DFT results

BaMg2Sb2 (space group #139) / r2SCAN meta-GGA / energy of formation -0.93 eV/atom
LiNiO2 (space group #88) / r2SCAN+U / energy of formation -1.51 eV/atom; vs experimental value: LiNiO2 (R-3m): formation enthalpy = -593.2 kJ/mol (powder, 298 K, high-temperature oxide melt drop solution calorimetry)
TaOs3SiB (space group P-62m) / r2SCAN meta-GGA / energy of formation -0.46 eV/atom
Tl2PbCl6 (space group #14) / r2SCAN+rVV10 / energy of formation -1.11 eV/atom